Simulation summary

Task: estimate the PET-MAD-S 1.6 (machine-learned potential) result for C1 Nb1 Ru1 V1 (P-6m2, no. 187).
Answer: bulk modulus K 233 GPa

Task: estimate the DFT (PBEsol) result for body-centered cubic K.
Answer: bulk modulus K 4 GPa
In experiments on it, the bulk modulus is 3.2 GPa (isothermal).

Q: What does DFT (PBEsol) give for cubic TiC?
A: The bulk modulus K is 268 GPa.
As measured, it has a bulk modulus of 242 GPa (NaCl structure, from elastic constants).

Task: estimate the DFT (PBEsol) result for wurtzite AlN (P6_3mc, no. 186).
Answer: bulk modulus K 202 GPa
As measured, it has a bulk modulus of 210 GPa (wurtzite, 300 K).

Q: What does DFT-LDA give for half-Heusler TiPdGe?
A: The bulk modulus K is 162 GPa.

Q: What does DFT (PBEsol) give for delafossite CuAlO2 (R-3m, no. 166) (at 2 GPa)?
A: The bulk modulus K is 190 GPa.
Measurements on CuAlO2 (R-3m) find a bulk modulus of 200 GPa (high-pressure X-ray diffraction).

Task: estimate the DFT (PBEsol) result for halite (NaCl).
Answer: bulk modulus K 27 GPa
When it is measured, the bulk modulus is 24.7 GPa (halite, adiabatic).

Task: estimate the Stillinger-Weber (force field) result for Hg1 Se2 Zn1 (P3m1, no. 156).
Answer: bulk modulus K 59 GPa

Q: What does DFT (PBEsol) give for B1 Ga1 P2 (P3m1, no. 156)?
A: The bulk modulus K is 112 GPa.

Q: What does DFT (PBEsol) give for rock-salt ScS (Fm-3m, no. 225) (at 7.5 GPa)?
A: The bulk modulus K is 142 GPa.